Calculated properties

r2SCAN meta-GGA predicts that hexagonal HfFe6Ge6 (P6/mmm, No. 191) has a ρ of 8.78 g cm⁻³, a decomposition energy (negative if stable) of -7 meV atom⁻¹, an energy of cohesion of 4.61 eV/atom and a density of states at the Fermi level of 0.22 per eV per atom. MPB, on r2SCAN with the gap of HSE06 predicts that cubic Zn3BeSe4 (P-43m, No. 215) has a minimum pitch between two waveguides at 1310 nm of 1448 nm. r2SCAN meta-GGA gives MgCd4O5 (P3m1) a net spin moment of 0.0 μB per atom. r2SCAN meta-GGA predicts that a (30-31) slab of hexagonal LuNi5 (P6/mmm, No. 191) has a work function of 4.1 eV. DFT (PBEsol) predicts that tetragonal Li2PdH2 (I4/mmm, No. 139) has an e-ph-limited resistivity at room temperature, minimised over current direction of 7.29 uOhm cm, a ratio of the resistivity along the least conductive direction to that along the most conductive of 12.43, a phonon contribution to the electrical resistivity at 77 K (Ziman formula) of 0.80 uOhm cm, a relative temperature coefficient of the electron-phonon resistivity, d(ln ρ)/dT, at room temperature of 0.547 % per K, a τ_Drude(300 K) of 40.3 fs and a PBEsol plasma energy of 3.40 eV. r2SCAN, with independent particles gives triclinic Mn4Al11 (gap: HSE06, wavelength: 365, period: 100, width: 30, height: 150) a Re(ñ) of the film at 365 nm of 3.52 and an extinction coefficient k of the film at 365 nm of 3.12. DD-r2SCANH with spin-orbit coupling gives orthorhombic Ba2Sc2O5 (Ima2, No. 46) an E_g^dir − E_g (DD-r2SCANH) of 0.00 eV. r2SCAN meta-GGA predicts that rhombohedral La3ErO6 (R-3, No. 148) (remark: 4f moments left out) has a net spin moment of 0.0 μB per atom. Boltzmann equation in r2SCAN predicts that rhombohedral In3GaO6 (R3, No. 146) (temperature: 300) has a r2SCAN BTE lattice thermal conductivity at room temperature, averaged over x, y and z of 10.65 W m⁻¹ K⁻¹, a smallest eigenvalue of the κ_L tensor at room temperature (r2SCAN-BTE) of 10.40 W m⁻¹ K⁻¹, a max-to-min anisotropy ratio of the phonon thermal conductivity at room temperature from r²SCAN BTE calculations of 1.04, a mean relative spectral width of the phonon modes at room temperature from Boltzmann transport theory at the r²SCAN level of 2.07 % and a Wigner coherence term as a fraction of the total lattice thermal conductivity at room temperature (r2SCAN, Boltzmann transport) of 3.34 %. r2SCAN+U gives cubic MnO2 (Fd-3m, No. 227) a volume of 11 Å³ per atom. Experimentally, MnO2 (P42/mnm) has a volume of 9.26 Å³/atom (diffraction). r2SCAN with the gap of HSE06, with independent particles predicts that Ba2NpO5 (C2/c) has an extinction coefficient k of the film at 248 nm of 0.03 and a Re(ñ) of the film at 248 nm of 2.40. DFT (PBEsol) gives a (10-12) slab of trigonal SrGeTeO6 (P312, No. 149) (remark: may be polar) a γ_surf of 1.0 J/m^2.